n = 3 Ruddlesden-Popper Ba4Pb3O10: theory against experiment

Lattice constant a
- calculated, r2SCAN: 4.308 Å
- lab: 4.287 Å (neutron powder diffraction)

Lattice constant c
- calculated, r2SCAN: 30.38 Å
- lab: 30.217 Å (neutron powder diffraction)